Calculated properties

crystal, space group, case, method, remark, formation energy [eV atom⁻¹], measured
Be₈CoIrAl₂, "P-4m2, #115", 2:2 superlattice, r2SCAN, -, -0.48, -
ordered Pd₃Se₀.₅S₀.₅, "Amm2, #38", 1:1 superlattice, r2SCAN+SOC, -, -0.23, -
ordered HgSn₀.₅Ge₀.₅As₂, "I-4, #82", -, MACE-MPA-0 (machine-learned potential), -, 0.03, -
CuAu-type copper indium sulfide, -, -, PBEsol, -, -0.52, "CuInS2 (I-42d): formation enthalpy -222 kJ/mol (give or take 0.034, from 902 to 1,110 K, by Knudsen-cell mass spectrometry)"
ordered YSn₀.₅Ge₀.₅, "Amm2, #38", 3:3 superlattice, PET-MAD-S 1.6 (machine-learned potential), -, -0.91, -
AgHgAlGaO₄, "P3m1, #156", 1:1 superlattice, HSE06, doubtful: it includes the strain energy of another functional's geometry, -1.59, -
K2Al2SeS3, Cm, -, HSE06, -, -1.24, -
NbMoB₄, "P6/mmm, #191", 2:2 superlattice, PBEsol, -, -0.57, -
Ca2MoSeO8, I-4, 1 + 1 superlattice, r2SCAN, -, -2.32, -
HfTiAs, "Cmm2, #35", 2:2 superlattice, PET-OMAD-S (machine-learned potential), -, -0.80, -
HfTiO, "P2/c, #13", 2:2 superlattice, BEEF-vdW, -, -1.73, -
TiNiPt₂AlGa, "Pmm2, #25", 2:2 superlattice, r2SCAN, -, -0.70, -